* ordered Sr0.8Ba0.2S in #139: PET-OMat-S (machine-learned potential) enthalpy of formation -2.12 eV/atom
* FeNiSb in #189: BEEF-vdW (remark: not the ground state) enthalpy of formation 0.12 eV/atom
* SrCuSn in #194: vdW-DF3-opt1 enthalpy of formation -0.43 eV/atom
* La4ZnAg2Ga in R-3m: SevenNet-l3i5 (machine-learned potential) enthalpy of formation -0.36 eV/atom
* SrGa2O4 in #62: r2SCAN enthalpy of formation -2.39 eV/atom
* ordered Mg0.5Zn0.5Pd in #225: MACE-MPA-0 (machine-learned potential) enthalpy of formation -0.66 eV/atom
* Sc4LiAg3 in #123: HSE06 enthalpy of formation -0.17 eV/atom
* TaAlGe in #63: HSE06 (remark: doubtful: it includes the strain energy of another functional's geometry) enthalpy of formation -0.26 eV/atom
* FePt4Ni4 in #139: PBEsol enthalpy of formation -0.14 eV/atom
* CaCdGe2As4 in #1: LDA (remark: doubtful: it includes the strain energy of another functional's geometry) enthalpy of formation -0.22 eV/atom
* Zr4InBi in #65: revTPSS (remark: doubtful: it includes the strain energy of another functional's geometry) enthalpy of formation -0.33 eV/atom
* NbTa5Mo6 in #71: HSE06 (remark: doubtful: it includes the strain energy of another functional's geometry) enthalpy of formation -0.19 eV/atom
* CaSn2Se3 in #164: SevenNet-0 (machine-learned potential) enthalpy of formation -0.94 eV/atom
* Al2CoCu2 in I4/mmm: RPA@PBEsol (remark: doubtful: it includes the strain energy of another functional's geometry) enthalpy of formation -0.33 eV/atom
* SrCa4MgSe6 in #12: PBEsol+D3 (remark: doubtful: it includes the strain energy of another functional's geometry) enthalpy of formation -2.05 eV/atom
* Cu2CdSiS2Te2 in #5: PBEsol enthalpy of formation -0.32 eV/atom
* SrFe2Ga5 in #71: r2SCAN (remark: doubtful) enthalpy of formation -0.16 eV/atom
* GaSCl in #38: SevenNet-0+D3(BJ) (machine-learned potential) (remark: doubtful: it relaxed to a cell whose proportions differ from the given one's by over 8%) enthalpy of formation -0.87 eV/atom
* ordered KRu2As1.5P0.5 in #38: N12 enthalpy of formation -0.45 eV/atom
* ordered In0.5Ga1.5Al2NP3 in #8: r2SCAN enthalpy of formation -0.40 eV/atom
* Pb2ZnOsO6 in I4/m: WC (remark: doubtful: it includes the strain energy of another functional's geometry) enthalpy of formation -1.26 eV/atom
* K2SiAsP in #46: PBEsol+D3 (remark: doubtful: it includes the strain energy of another functional's geometry) enthalpy of formation -0.53 eV/atom
* PtSi in #59: r2SCAN-L (remark: doubtful: it includes the strain energy of another functional's geometry) enthalpy of formation -0.40 eV/atom [observed: PtSi (Pnma): formation enthalpy = -0.62 eV/atom (298.15 K)]
* ScBiS in P4/nmm: LDA (remark: doubtful: it includes the strain energy of another functional's geometry) enthalpy of formation -1.01 eV/atom